Crystal	Symmetry	System	Method	Remark	Result	experiment
monoclinic Ge8S2Se5Te	Pm, No. 6	+2% uniaxial strain along [100], other dimensions held	HSE06@PBE	-	calculated smallest direct gap 1.274 eV	-
orthorhombic MgZn3O4	Amm2, No. 38	+2.25% uniaxial strain along [001], other dimensions held	rigid-ion Morse (force field)	-	energy relative to the unstrained cell 3.321 meV/atom; uniaxial stress, positive in tension 3.813 GPa	-
orthorhombic BaGdGe	Pnma, No. 62	-	PBE+U	-	lattice constant a 8.746 Å; lattice constant b 4.999 Å; lattice constant c 8.883 Å	-
ScTa	P4/mmm	-	RPBE	-	density of states within about 0.2 eV of the Fermi level 1.141 states/eV per atom; mean Fermi velocity 3.493 10⁵ m/s	-
rhombohedral GaAlAsSb	R3m, No. 160	+1% biaxial strain in the (10-10) plane	HSE06@PBE	-	calculated smallest direct gap 0.897 eV	-
trigonal Hg3S2Se	P-3m1, No. 164	-	DFT (PBE)	without LO-TO splitting	highest zone-center phonon 192 cm⁻¹	-
Bi3SbSe2Te4	-	sheet, -0.75% biaxial strain in its plane	PBE+rVV10L	doubtful	ionization energy 5.62 eV	-
tetragonal Ge5Sn	I-4m2, No. 119	-	r2SCAN meta-GGA	-	density of states within about 0.2 eV of the Fermi level 0.017 states/eV per atom	-
AuAlTi2O6	Pmm2	at 10 GPa	LAK	-	calculated smallest direct gap 1.196 eV	-
L10 NiFe	-	-	r2SCAN meta-GGA	-	volume 11.1 Å³ per atom	volume = 11.49 Å³/atom (diffraction)
orthorhombic CaLaAuSi3	Amm2, No. 38	-0.75% biaxial strain in the (001) plane	r2SCAN meta-GGA	doubtful	density of states within about 0.4 eV of the Fermi level 0.361 states/eV per atom; energy relative to the unstrained cell 1.249 meV/atom	-
rhombohedral BaAl2HfO6	R32, No. 155	at 4.5 GPa	DFT (PBE)	-	volume 10.9 Å³ per atom	-